Calculated properties

- rhombohedral Sc3GaO6 (space group R3): DFT-PBE (remark: doubtful: it includes the strain energy of another functional's geometry) formation energy from the elements -3.02 eV per atom
- CdI2-type PtSe2, ultrathin sheet, 4L: PBE+D3(BJ) mean nearest-neighbour distance 2.522 Å, separation of the outermost nuclei along the surface normal 17.23 Å, mean interlayer spacing ⟨d⟩ 4.878 Å
- trigonal SnSSe (space group P3m1), ultrathin sheet, 1L: optB88-vdW formation energy from the elements -0.28 eV per atom
- tetragonal ordered Ge0.2Si0.8C (space group I-4m2), neutral antisite Si on the Ge sublattice (Si_Ge), relative to the pure elements, supercell of 50 atoms: PET-OMat-S (machine-learned potential) E_form -1.34 eV
- IrCo2NiAl4 (space group Pmm2), neutral Co-on-Ni antisite, 32-atom cell: DFT-PBEsol (remark: doubtful) net μ_spin per cell 2.141 μ_B
- rhombohedral Mg8As4Br3Cl (space group R-3m): SevenNet-0 (machine-learned potential) (remark: doubtful: the cell and its end members may not have kept one structure) alloy formation enthalpy from the R-3m parent compounds Mg2AsBr and Mg2AsCl 1.122 meV per atom
- RuCoNi2Si8 (space group Cmmm), Ag substituting for Ni, 1 in 4: DFT-r2SCAN (remark: doubtful: it includes the strain energy of another functional's geometry) ΔE_sub 3.11 eV
- orthorhombic CaF2, (010) slab, 7.1 Å thick film: DFT-r2SCAN ionization potential 8.18 eV; vs measured: CaF2 (Fm-3m): ionisation energy 11.96 eV (printed as work function, Fermi energy plus half the gap)
- orthorhombic Al2Cu (space group Pmmm), (110) slab, 8.7 Å thick film: PBE+D3(BJ) (remark: doubtful: it includes the strain energy of another functional's geometry) surface energy γ 1.34 J/m^2
- bcc Fe (space group Im-3m), (111) slab, 9.7 Å thick film: DFT-PBEsol net magnetic moment μ 2.33 μ_B/atom
- SnSi2 (space group I-4m2), Al substituting for Sn, 1 in 10: SevenNet-0 (machine-learned potential) ΔE_sub -0.29 eV
- SnSb2Te4, Al at the Sn position (Al_Sn) in a sheet, biaxially strained in plane by +1%, doped at 1 in 4: DFT-PBEsol ΔE_sub 0.42 eV
- BSb (space group F-43m), Si substituting for B, 1 in 16: DFT-HSE06 (remark: doubtful) net μ_spin per cell 0.250 μ_B, largest local magnetic moment (spin contribution) 0.009 μ_B
- tetragonal InPb4Te5 (space group I4/mmm), (100) slab, 6.8 Å thick film: r2SCAN+SOC (remark: doubtful: it includes the strain energy of another functional's geometry) surface energy γ 0.37 J/m^2
- tetragonal Sc2InN3 (space group I4/mmm), Si at the N position (Si_N) (next to 4 In and 2 Sc), site fraction 1/15: DFT-PBEsol (remark: doubtful: it includes the strain energy of another functional's geometry) ΔE_sub 5.58 eV
- tetragonal Y2ScInN4 (space group I-4m2), Sn at the In position (Sn_In), site fraction 1/4: RPBE theoretical largest gap near E_F 0.866 eV, theoretical gap between the highest occupied and lowest unoccupied levels 0.000 eV
- tetragonal Al3PAs2 (space group I-4m2): DFT-PBE lowest optical-branch frequency at the BZ center (negative for an imaginary mode) 92.47 cm⁻¹, mean clamped-ion dielectric constant 9.064, directionally averaged long-wavelength refractive index 3.011
- rhombohedral BiFe2AlO6 (space group R3), Sn at the Fe position (Sn_Fe) (site 1 of 2), site fraction 1/8: optB88-vdW (remark: doubtful: the moment doesn't fit the electron count, so bands are partly filled on this k-mesh) net μ_spin per cell 4.899 μ_B, largest local magnetic moment (spin contribution) 3.729 μ_B
- perovskite-type ScRh3B: DFT-PBE lattice parameter a 4.126 Å; vs measured: a = 4.08 Å (powder)
- orthorhombic ordered Sc0.5In0.5N (space group Pmn2_1), O at the N position (O_N) (next to 1 In and 3 Sc), site fraction 1/16: SevenNet-0 (machine-learned potential) ΔE_sub -3.40 eV
- L12 MgAg3 (space group Pm-3m): DFT-PBEsol formation energy from the elements -0.17 eV per atom
- ZrTiO4 (space group I-4m2), (100) surface, 3.9 Å film: DFT-PBEsol ionization potential 7.21 eV
- rhombohedral Fe2O3 (space group R-3c), (0001) slab, 4.4 Å thick film: HSEsol largest local magnetic moment (spin contribution) 3.530 μ_B
- tetragonal HfCrFe2 (space group P4/mmm), Zr at the Hf position (Zr_Hf), Zr doping level: 12.5%: DFT-PBEsol density of states N(E) averaged over approximately E_F ± 0.4 eV 1.226 states/eV per atom